Hf4GaSi (space group I422, No. 97) by HISS -> calculated band-gap energy 0.00 eV
AgAlSe2 (space group P3m1, No. 156) by DFT-HSE06 (remark: doubtful: the cells may differ in a second way, such as a distortion that only some of them made, so their differences needn't come from the stated change) -> calculated band-gap energy 1.85 eV [measured: AgAlSe2 (I-42d): band gap = 2.7 eV (powder, diffuse reflectance)]
Ni4Zn (space group R-3m, No. 166), (10-11)-oriented surface, thickness t = 6.5 Å by PBEsol+DMFT -> calculated band-gap energy 0.00 eV
Ba2Zn2PSbO (space group P1, No. 1) by B3LYP -> calculated band-gap energy 1.51 eV
Nb2WCu2Al4 (space group Cm, No. 8) by DFT-PBEsol -> calculated band-gap energy 0.00 eV
FeCo4Pt (space group P6/mmm), (10-10) surface, 3.5 Å film by PBEsol+DMFT -> calculated band-gap energy 0.00 eV
SrAgCrTe3 (space group P2_1/m, No. 11), (010)-oriented surface, thickness t = 8.4 Å by DFT-r2SCAN -> calculated band-gap energy 0.16 eV
RhAgTe4 (space group P2/m, No. 10), (100)-oriented surface, thickness t = 15.4 Å by DFT-r2SCAN -> calculated band-gap energy 0.00 eV
GdPdTl (space group P-62m, No. 189), (10-10)-oriented surface, thickness t = 13.3 Å by DFT-HSE06 -> calculated band-gap energy 0.00 eV
SrMnRhGe2, (100) film, about 8 Å thick, with Fe for the outermost Mn by DFT-HSE06 -> calculated band-gap energy 0.00 eV
CaGe3, (101) surface slab, thickness ≈ 13 Å by HSE12s -> calculated band-gap energy 0.00 eV
Cu2Sn3 (space group P6_3/mmc, No. 194) by DFT-HSE06 -> calculated band-gap energy 0.00 eV